[DFT-PBEsol] LaPb3Te4 (Pm-3m): Hill shear modulus = 10.82 GPa, aggregate Young's modulus Y (VRH) = 30.10 GPa, highest Gamma-point phonon wavenumber of the calculated cell = 123.3 cm⁻¹, Poisson's ratio from the Hill-averaged bulk and shear moduli = 0.391
[DFT (LDA)] N3Na (R-3m): calculated bandgap energy = 3.88 eV
[DFT-PBEsol] 2H-SiC (P63mc), at 5 GPa: lattice parameter along the a axis = 3.054 Å, unit-cell edge length c = 5.010 Å, ρ_calc = 3.291 g/cm3, average distance from each atom to its closest neighbor = 1.870 Å, distance from silicon to the closest atom in its first coordination shell = 1.870 Å, maximum first-shell bond length around silicon = 1.883 Å; vs experiment: SiC (2H wurtzite, P63mc) at ambient pressure: density = 3.2 g/cm³ (single crystal, X-ray density, X-ray diffraction); SiC (2H, P63mc) at ambient pressure: a = 3.08 Å (approximate value)
[DFT-PBEsol] CHfNZr (P4/mmm): lattice parameter along the a axis = 3.244 Å, unit-cell edge length c = 4.578 Å, ρ_calc = 10.19 g/cm3, average distance from each atom to its closest neighbor = 2.289 Å
[DFT (LDA)] Ca2AsCl (R-3m): calculated smallest valence-to-conduction band gap at the same k-point = 1.321 eV
[WC] beta-Sn, +0.8% isotropic strain within the (001) plane (remark: doubtful): energy relative to the unstrained structure = 1.220 meV/atom
[MS2] IrAl3 (P63/mmc) (remark: doubtful: it includes the strain energy of another functional's geometry): ΔEf = -0.62 eV atom⁻¹
[DFT-PBEsol] CuNiSn2 (P-3m1): ΔEf = -0.19 eV atom⁻¹
[PET-OMat-S (machine-learned potential)] CNTaZr (P3m1): bulk elastic modulus = 257 GPa
[DFT (LDA)] BeCdSSe (P3m1), -0.75% isotropic strain within the (0001) plane: calculated bandgap energy = 0.78 eV
[HSE06@PBE] CsI (Fm-3m): calculated bandgap energy = 4.93 eV; vs experiment: CsI (B2 (CsCl type), Pm-3m): band gap = 6.4 eV (at zero pressure)
[DFT-PBEsol] Al2CuTi (P3m1): ρλ along the c-axis = 17.08 10⁻¹⁶ Ω m²
[HSE06@PBE] fluorite-type SiO2 (Fm-3m): calculated smallest valence-to-conduction band gap at the same k-point = 3.654 eV; vs experiment: SiO2 (P42/mnm): optical gap = 8.75 eV (single crystal, 290 K, optical absorption threshold)
[DFT-PBE] ordered AlSb0.75As0.25 (R3m): lowest q = 0 optical phonon frequency ν_opt (minus sign if imaginary) = 44.27 cm⁻¹
[LAK] AgPt (P4/mmm): density of states within about 0.4 eV of the Fermi energy = 0.548 states/eV per atom
[DFT-PBEsol] zinc blende InP (F-43m), uniaxial strain ∥ [001]: -1.5%: calculated bandgap energy = 0.52 eV; vs experiment: unstrained InP (zinc-blende, F-43m): band gap = 1.29 eV